Calculated properties

Sr2SH2 (I4/mmm, #139) by PET-MAD-S 1.6 (machine-learned potential) -> lowest optical phonon at the zone centre (negative if imaginary) 100.5 cm⁻¹
Nb2Fe3Mo (R-3m, #166) by PBEsol -> lowest optical phonon at the zone centre (negative if imaginary) 99.71 cm⁻¹
LaAuCu4 (F-43m, #216) by r2SCAN -> lowest optical phonon at the zone centre (negative if imaginary) 78.35 cm⁻¹
BaPb3S4 (P4/mmm, #123) by AM05 -> lowest optical phonon at the zone centre (negative if imaginary) -27.68 cm⁻¹
gray arsenic, +2% [1-100] uniaxial strain, lateral dimensions fixed by PET-OMAD-S+D3(BJ) (machine-learned potential) (remark: doubtful: it relaxed to a cell whose proportions differ from the given one's by over 8%) -> lowest optical phonon at the zone centre (negative if imaginary) 133.4 cm⁻¹
Sc2NbAs3 (I4/mmm, #139) by PET-OMat-S (machine-learned potential) -> lowest optical phonon at the zone centre (negative if imaginary) 69.56 cm⁻¹
Ge6SnSSe6 (R3m) by PBEsol -> lowest optical phonon at the zone centre (negative if imaginary) 32.38 cm⁻¹
FeAu8 (I4/mmm, #139) by MACE-MPA-0 (machine-learned potential) -> lowest optical phonon at the zone centre (negative if imaginary) 50.94 cm⁻¹
C14H10Cl4FeO2S7 (P-1, #2), at 4 GPa by MACE-MPA-0+D3(BJ) (machine-learned potential) -> lowest optical phonon at the zone centre (negative if imaginary) 40.95 cm⁻¹
InAl2N2Sb (Cm, #8) by HSE06 -> lowest optical phonon at the zone centre (negative if imaginary) 63.78 cm⁻¹
Pb4SnSe4Te (R3m, #160) by PET-OMAD-S (machine-learned potential) -> lowest optical phonon at the zone centre (negative if imaginary) 31.61 cm⁻¹
LaCoIr (Imma, #74), at 5 GPa by PBEsol -> lowest optical phonon at the zone centre (negative if imaginary) 73.03 cm⁻¹
Hf4Fe4Cu2Rh2AlIn3 (Fmm2, #42) by PET-OMat-S (machine-learned potential) (remark: not the ground state) -> lowest optical phonon at the zone centre (negative if imaginary) 92.21 cm⁻¹
In3GaP4O16 (C2, #5) by PET-OMat-S (machine-learned potential) -> lowest optical phonon at the zone centre (negative if imaginary) 98.77 cm⁻¹
TaVW2 (Fm-3m) by PET-MAD-S 1.6 (machine-learned potential) -> lowest optical phonon at the zone centre (negative if imaginary) 141.6 cm⁻¹
Sr2CoAl (R3m) by PET-OMat-S (machine-learned potential) -> lowest optical phonon at the zone centre (negative if imaginary) 64.50 cm⁻¹
Ni2Mn (P-3m1) by PBEsol (remark: not the ground state) -> lowest optical phonon at the zone centre (negative if imaginary) 113.6 cm⁻¹
Cs2SnClBr5 (I4mm, #107) by PBEsol -> lowest optical phonon at the zone centre (negative if imaginary) 28.86 cm⁻¹
TiGaBr6 (R-3) by LDA -> lowest optical phonon at the zone centre (negative if imaginary) 62.64 cm⁻¹
LaInCu2Te4 (P2/m, #10) by PET-OMat-S (machine-learned potential) -> lowest optical phonon at the zone centre (negative if imaginary) 30.53 cm⁻¹
La2Sc6SbAs7 (Imm2, #44) by SevenNet-l3i5 (machine-learned potential) -> lowest optical phonon at the zone centre (negative if imaginary) 71.51 cm⁻¹
LiBrF6 (R-3m, #166) by LDA -> lowest optical phonon at the zone centre (negative if imaginary) -224.6 cm⁻¹
Mg2InAl2 (P2/m, #10) by HSE06 -> lowest optical phonon at the zone centre (negative if imaginary) 70.59 cm⁻¹
Hg5S3Se2 (Cm) by SevenNet-0 (machine-learned potential) -> lowest optical phonon at the zone centre (negative if imaginary) 19.67 cm⁻¹
scheelite-type NaO4I (I41/a, #88) by PBEsol -> lowest optical phonon at the zone centre (negative if imaginary) 87.10 cm⁻¹, mean electronic relative permittivity 3.354, long-wavelength refractive index (mean over directions) 1.831 [measured: refractive index = 1.705 (powder, at 589 nm, in the basal plane, grain immersion in white light)]
C28H12F4N4O2S2 (P-1, #2), at 3 GPa by rVV10 -> lowest optical phonon at the zone centre (negative if imaginary) 58.49 cm⁻¹
Fe2Pt3Co7 (C2/m, #12) by SevenNet-l3i5 (machine-learned potential) -> lowest optical phonon at the zone centre (negative if imaginary) -32.82 cm⁻¹
Y4AlAs5 (I4/m) by PET-OMAD-S (machine-learned potential) -> lowest optical phonon at the zone centre (negative if imaginary) -90.04 cm⁻¹
Y5N3O3 (Pmm2, #25) by PBEsol -> lowest optical phonon at the zone centre (negative if imaginary) 31.63 cm⁻¹
Mn4CoGe (Cmmm, #65) by PBEsol (remark: doubtful) -> lowest optical phonon at the zone centre (negative if imaginary) 154.2 cm⁻¹
TiNbWRu3 (P4mm, #99) by PET-MAD-S 1.6 (machine-learned potential) -> lowest optical phonon at the zone centre (negative if imaginary) 59.22 cm⁻¹
Hg4Mg3Se2Te5 (R3m, #160) by PET-OMAD-S (machine-learned potential) -> lowest optical phonon at the zone centre (negative if imaginary) 10.57 cm⁻¹